DFT results

RhSeBr in P3m1 (constrained to the RhTeBr lattice) was studied in r²SCAN+rVV10, where its bulk modulus B$_{0}$ equals 14 GPa.

Within PBEsol, Y3FeInS7 in P63 (on the lattice of La3FeInS7) is found to have a mean nearest-neighbour distance of 2.519 Å and a ⟨d⟩ from the Y site to its 7 NNs of 2.872 Å.

Within LDA, YAuO2 in P63/mmc (-1.5% uniaxial strain along [11-20]) is found to have a computed minimum direct band gap of 2.564 eV.

Cd3BeS2Te2 in Pm was studied in LC-ωPBE, where its computed minimum direct band gap equals 6.109 eV.

NbMo$_{3}$Se$_{7}$Te in P3m1 (-1% (0001) biaxial strain) was studied in rev-vdW-DF2, where its volume equals 21.0 Å³ per atom.

bcc bismuth was studied in SCAN, where its volume equals 30.3 Å³ per atom. Experiment gives Bi (R-3m) a volume of 35.07 Å³/atom (78 K, diffraction).

Within PBEsol+SOC, Co$_{2}$AgNi in P4/mmm is found to have a mean density of states in a window of roughly ±0.2 eV centred on E$_{F}$ of 1.412 states/eV per atom, a maximum spin magnetic moment on a single atom of 1.722 μ_B and a largest absolute orbital contribution to an atom's magnetic moment of 0.103 μ_B.

Ga$_{3}$AlN$_{3}$P in Ima2 was studied in r²SCAN, where its D$_{calc}$ equals 4.845 g/cm3, its mean nearest-neighbour distance equals 1.993 Å, its lattice constant a equals 6.674 Å, its b equals 6.744 Å and its c lattice constant equals 9.418 Å.

Within r²SCAN, Y$_{2}$CoIn$_{8}$ in P4/mmm is found to have a mean density of states in a window of roughly ±0.4 eV centred on E$_{F}$ of 0.402 states/eV per atom, a Voigt–Reuss–Hill shear modulus of 34.26 GPa, an isotropic Young's modulus in the Voigt–Reuss–Hill (VRH) scheme of 88.08 GPa, an elastic stiffness c11 of 122.6 GPa, an elastic stiffness c12 of 40.99 GPa and an elastic stiffness c13 of 43.11 GPa.

Ge3SiC4 in Pm was studied in r²SCAN, where its formation energy per atom equals 0.82 eV atom⁻¹.

Within PET-OMat-S (machine-learned potential), La$_{2}$Pd$_{4}$As$_{3}$Sb in P$\bar{4}$m2 is found to have an elastic stiffness c44 of 32.68 GPa, an isotropic Poisson ratio (VRH) of 0.383, a longitudinal acoustic velocity (polycrystalline average) of 4.020 km/s, a transverse acoustic velocity v$_{T}$ in polycrystalline form of 1.752 km/s and a Debye temperature (elastic) of 214.3 K.

Cu$_{3}$TaS$_{3}$Te in R3m was studied in HSE06, where its lattice constant a equals 8.183 Å, its c lattice constant equals 9.438 Å, its D$_{calc}$ equals 5.419 g/cm3, its mean nearest-neighbour distance equals 2.354 Å, its shortest Te–neighbor distance in the first coordination shell equals 2.632 Å and its d$_{max}$ from Te to its first coordination shell equals 2.643 Å.